First-principles data

orthorhombic LaMgSi (space group Pnma, orthorhombic) by r²SCAN → density 4.34 g/cm³, cohesive energy 4.01 eV/atom, states at Fermi level 0.467 per eV per atom
TlBiO2 (space group P2/c) by DD-r2SCANH with spin-orbit coupling → excess of the least direct gap over the band gap by DD-r2SCANH 0.12 eV
hexagonal AcPtSi (space group P6<sub>3</sub>/mmc, hexagonal), (10-12) facet by r²SCAN → surface energy 0.98 J/m²
rhombohedral KTiO<sub>2</sub> (space group R-3m, rhombohedral), (10-14) facet by GGA-PBE → surface energy 0.22 J/m²
rhombohedral Sr<sub>2</sub>NI (space group R-3m, rhombohedral), substitutional Te impurity at the I site by r2SCAN+rVV10 → width of the defect's emission band at half its height, at 300 K 0.33 eV, defect's Huang-Rhys factor 10.2
tetragonal TbCuSb<sub>2</sub> (space group P4/nmm, tetragonal) by r²SCAN → density 8.46 g/cm³, energy above competing phases -2 meV/atom, states at Fermi level 0.30 per eV per atom
hexagonal Y<sub>3</sub>Nb<sub>2</sub>Si<sub>3</sub> (space group P6<sub>3</sub>/mcm, hexagonal) by r²SCAN (remark: the magnetic order is undecided) → net magnetic moment 0.04 μB per atom
CaCu5-type ThIr<sub>5</sub> by r2SCAN+rVV10 → volume 17.4 Å³ per atom [experimental value: volume 17.51 Å³/atom (diffraction)]